Crystal, Space group, Functional, Volume per atom [A^3/atom], observed
Nb7Ba8O24, "P3m1, trigonal", DFT-r2SCAN, 14.5, -
Sn2Ni2MgY, "P-3m1, trigonal", DFT-PBEsol, 18.6, -
Cu12Nb4Te15S, R3m, HSEsol, 25.5, -
Hf3N2, "Immm, orthorhombic", DFT-r2SCAN, 13.9, -
Fe10Tm9Ge10, "Immm, orthorhombic", DFT-r2SCAN, 17.4, volume = 17.19 Å³/atom (diffraction)
Ba5(PO4)3F, P63/m, r2SCAN+rVV10, 16.3, -
Cd4Dy, "Imma, orthorhombic", DFT-r2SCAN, 23.0, -
SnHgCu2Te3S, "Cm, monoclinic", r2SCAN+rVV10, 27.4, -
orthorhombic PdSe2, -, r2SCAN+rVV10, 21.9, volume = 21.20 Å³/atom (diffraction)
MnB2O4, Pbcn, r2SCAN+U, 10.2, -
GaSc4S3, "I4/mmm, tetragonal", r2SCAN+rVV10, 18.4, -
Sr2TeS, P4/mmm, r2SCAN+rVV10, 32.4, -
CO2, Pa-3, r2SCAN+rVV10, 13.4, "volume = 14.82 Å³/atom (150 K, diffraction)"
TiSc4N5, "C2/m, monoclinic", DFT-r2SCAN, 10.9, -
Zr4N, "Cmce, orthorhombic", DFT-r2SCAN, 19.5, -
Zn3YP3, "Cmcm, orthorhombic", DFT-r2SCAN, 19.3, -
Ga4HgAs4Se, "R3m, rhombohedral", HSE06+D3, 23.1, -
Ca48Ge7BO64, "Fm-3m, cubic", DFT-r2SCAN, 13.8, -
Sn11CaBa4O16, "Pm, monoclinic", r2SCANh, 19.5, -
Re4As5S4, "F-43m, cubic", r2SCAN+rVV10, 18.6, -
Mg2BaO3, "P-3m1, trigonal", DFT-r2SCAN, 12.7, -
Fe4CoSiB2, I4/mcm, DFT-r2SCAN, 9.7, -
YBi3O6, Pa-3, DFT-r2SCAN, 17.1, -
WVZr, "Imma, orthorhombic", DFT-r2SCAN, 17.5, -